Computed values

MoNbSe2Te2, two-dimensional (2D) nanosheet, both in-plane lattice constants changed by +3% by PBEsol → electronic density of states near the Fermi level (within about 0.2 eV) 0.513 states/eV per atom, elastic strain energy 15.78 meV/atom, mean in-plane 2D stress (positive = tensile) 2.467 N/m
InGa2Bi3 intermetallic (space group I-4m2), biaxial ε_∥ = +3%, (001) plane by PBEsol → electronic density of states near the Fermi level (within about 0.2 eV) 0.160 states/eV per atom
L21 AlCu2Zr by PBE → electronic density of states near the Fermi level (within about 0.2 eV) 0.325 states/eV per atom, mean magnitude of the group velocity on the Fermi surface 6.980 10⁵ m/s, arithmetic mean of the Voigt and Reuss shear moduli 46.63 GPa, E_VRH 124.7 GPa, elastic stiffness constant C11 167.8 GPa, elastic stiffness constant C12 108.0 GPa
La2CoTiO6 (space group P4/mmm) by PBEsol → electronic density of states near the Fermi level (within about 0.2 eV) 0.165 states/eV per atom, electron spin polarization in an energy window around E_F -2.00 %
Fe3Sn2 intermetallic (space group R-3m) by SCAN → electronic density of states near the Fermi level (within about 0.2 eV) 0.465 states/eV per atom, electron spin polarization in an energy window around E_F -14.93 %, maximum local spin moment 2.413 Bohr magnetons [expt.: ordered moment = 2.1 μB (single crystal, for Fe, 5 K, saturation magnetization per Fe)]
L10 silver antimony telluride by PBEsol+D3(BJ) (remark: doubtful) → electronic density of states near the Fermi level (within about 0.2 eV) 0.422 states/eV per atom, mean magnitude of the group velocity on the Fermi surface 5.409 10⁵ m/s
Cu2In5 (space group I4/mmm), at 8 GPa by optB88-vdW → electronic density of states near the Fermi level (within about 0.2 eV) 0.399 states/eV per atom
cesium gold indium bromide Cs2AuInBr6 (space group P4/mmm) by WC → electronic density of states near the Fermi level (within about 0.2 eV) 0.094 states/eV per atom
hafnium nickel silicide HfNi2Si2 (space group I4/mmm), biaxial ε_∥ = +1.6%, (001) plane by PBEsol → electronic density of states near the Fermi level (within about 0.2 eV) 0.500 states/eV per atom
tantalum vanadium sulfide TaVS5 (space group I4mm) by LDA → electronic density of states near the Fermi level (within about 0.2 eV) 0.612 states/eV per atom
A15 Mo3Ge, fixed Mo3Si cell by r2SCAN → electronic density of states near the Fermi level (within about 0.2 eV) 0.482 states/eV per atom
ScHfMg2Ca2Ge4 (space group Amm2), (001) biaxial strain, ε_∥ = +1.6%, ε_⊥ = 0 by PBE → electronic density of states near the Fermi level (within about 0.2 eV) 0.347 states/eV per atom
MnFePtNi intermetallic (space group Pmmm), under uniaxial strain of +1.6% in the [100] direction by r2SCAN → electronic density of states near the Fermi level (within about 0.2 eV) 0.525 states/eV per atom, mean magnitude of the group velocity on the Fermi surface 4.748 10⁵ m/s, electron spin polarization in an energy window around E_F -38.95 %, maximum local spin moment 3.829 Bohr magnetons
zirconium tantalum nitride ZrTa3N4 (space group R-3m), at 2 GPa by SCAN → electronic density of states near the Fermi level (within about 0.2 eV) 0.399 states/eV per atom
europium indium silicide EuIn2Si2 (space group P4mm) by PBE (remark: doubtful) → electronic density of states near the Fermi level (within about 0.2 eV) 0.376 states/eV per atom, electron spin polarization in an energy window around E_F 45.52 %
B2 YZn (space group Pm-3m) by PBEsol → electronic density of states near the Fermi level (within about 0.2 eV) 1.140 states/eV per atom, mean magnitude of the group velocity on the Fermi surface 2.916 10⁵ m/s, arithmetic mean of the Voigt and Reuss shear moduli 35.16 GPa, E_VRH 89.80 GPa, elastic stiffness constant C11 97.28 GPa, elastic stiffness constant C12 52.10 GPa [expt.: C11 = 94 GPa, C12 = 46.5 GPa (single crystal, single-crystal measurement)]
Ag3Cu3In2 intermetallic (space group Pm) by WC → electronic density of states near the Fermi level (within about 0.2 eV) 0.293 states/eV per atom
Ni2GeSi (space group Pmm2), +2.4% uniaxial strain along [001] by LDA → electronic density of states near the Fermi level (within about 0.2 eV) 0.320 states/eV per atom, mean magnitude of the group velocity on the Fermi surface 5.952 10⁵ m/s
Ta2CSi (space group R-3m) by LDA → electronic density of states near the Fermi level (within about 0.2 eV) 0.645 states/eV per atom, mean magnitude of the group velocity on the Fermi surface 5.250 10⁵ m/s
RuPdZnPb (space group P4mm), +1.6% biaxial strain in the (001) plane by r2SCAN+rVV10 → electronic density of states near the Fermi level (within about 0.2 eV) 0.415 states/eV per atom, mean magnitude of the group velocity on the Fermi surface 4.963 10⁵ m/s, elastic strain energy 5.653 meV/atom, average in-plane stress (σ_xx + σ_yy)/2 (tensile > 0) 3.445 GPa
Sn3Bi2 intermetallic (space group Pn-3m) by PBE (remark: doubtful) → electronic density of states near the Fermi level (within about 0.2 eV) 0.305 states/eV per atom
TaNbRu2 (space group I4/mmm), at 7.5 GPa by PBE → electronic density of states near the Fermi level (within about 0.2 eV) 1.069 states/eV per atom, mean magnitude of the group velocity on the Fermi surface 4.188 10⁵ m/s
hcp nickel, at 4.5 GPa by AM05 → electronic density of states near the Fermi level (within about 0.2 eV) 1.972 states/eV per atom, mean magnitude of the group velocity on the Fermi surface 1.974 10⁵ m/s, electron spin polarization in an energy window around E_F -82.98 %, maximum local spin moment 0.590 Bohr magnetons [expt.: Ni (fcc, Fm-3m) at ambient pressure: ordered moment = 0.6 μB (for Ni, 0 K, neutron diffraction)]
tin germanide SnGe (space group F-43m) by PBE+D3(BJ) (remark: doubtful) → electronic density of states near the Fermi level (within about 0.2 eV) 0.028 states/eV per atom
calcium manganese phosphide CaMn2P2 (space group P-3m1), fixed SrMn2P2 cell by PBEsol → electronic density of states near the Fermi level (within about 0.2 eV) 0.673 states/eV per atom, electron spin polarization in an energy window around E_F 19.00 %, maximum local spin moment 1.896 Bohr magnetons [expt.: unstrained CaMn2P2 (P-3m1): ordered moment = 4.2 μB (single crystal, for Mn, 6 K, single-crystal neutron diffraction)]
PdPtSn8 intermetallic (space group C222), under uniaxial strain of +1.5% in the [100] direction by LAK → electronic density of states near the Fermi level (within about 0.2 eV) 0.316 states/eV per atom, elastic strain energy 1.734 meV/atom, axial stress under uniaxial loading (tensile positive) 1.398 GPa
lanthanum vanadium aluminum oxide La2VAlO6 (space group P4/mmm) by r2SCAN → electronic density of states near the Fermi level (within about 0.2 eV) 0.196 states/eV per atom, electron spin polarization in an energy window around E_F 99.60 %
VAsCl (space group P3m1), +2% biaxial strain in the (0001) plane by PBE+D3(BJ) → electronic density of states near the Fermi level (within about 0.2 eV) 0.695 states/eV per atom, electron spin polarization in an energy window around E_F 0.91 %, maximum local spin moment 0.446 Bohr magnetons, elastic strain energy 6.379 meV/atom, average in-plane stress (σ_xx + σ_yy)/2 (tensile > 0) 3.030 GPa
molybdenum tungsten nitride MoWN2 (space group P-6m2), biaxial ε_∥ = +1%, (0001) plane by PBEsol → electronic density of states near the Fermi level (within about 0.2 eV) 0.527 states/eV per atom, elastic strain energy 4.197 meV/atom, average in-plane stress (σ_xx + σ_yy)/2 (tensile > 0) 6.786 GPa
Mg4ReGa intermetallic (space group F-43m) by PBEsol → electronic density of states near the Fermi level (within about 0.2 eV) 0.938 states/eV per atom
Nb4AsP3 (space group C2) by PBE (remark: doubtful) → electronic density of states near the Fermi level (within about 0.2 eV) 0.129 states/eV per atom
CdI2-type platinum diselenide, (0001) biaxial strain, ε_∥ = +2.4%, ε_⊥ = 0 by r2SCAN+rVV10 (remark: doubtful: it relaxed to a cell whose proportions differ from the given one's by over 8%) → electronic density of states near the Fermi level (within about 0.2 eV) 0.110 states/eV per atom, elastic strain energy 16.92 meV/atom, average in-plane stress (σ_xx + σ_yy)/2 (tensile > 0) 5.095 GPa